Computed values

Crystal, Space group, System, Method, Result, observed
TiMo2Ru3, P4/mmm, -, HSE06 hybrid DFT, calculated band gap 0.00 eV, -
hexagonal ZrO, P-62m, +1.8% shear strain between [0001] and [1-100], DFT-LDA, DOS within ~0.2 eV of EF 0.058 states/eV per atom; energy difference ΔE with respect to the unstrained lattice 1.890 meV per atom; τ 2.724 GPa, -
RuPtO4, Cmmm, +1.2% biaxial strain in the (001) plane, r2SCAN+SOC, "DOS within ~0.2 eV of EF 0.541 states/eV per atom; energy difference ΔE with respect to the unstrained lattice 3.897 meV per atom; average in-plane normal stress (+ tensile, − compressive) 4.802 GPa", -
HgBe4STe4, R3m, -, r2SCAN meta-GGA, softest optical mode frequency at q = 0 (negative if unstable) 21.43 1/cm, -
NiPtTe10, C2/m, -, HSE06 hybrid DFT, DOS within ~0.4 eV of EF 0.290 states/eV per atom; max. Γ phonon freq. (computed cell) 229.7 1/cm, -
Na6Al2AsP3, Cm, -, vdW-DF-C09, calculated band gap 1.38 eV, -
gallium niobate, F-43m, -, HSE06 hybrid DFT, calculated band gap 6.59 eV, -
indium antimonide, I41/amd, -, SOGGA, V/N 25.6 Å³/atom, InSb (F-43m): volume = 34.12 Å³/atom (diffraction)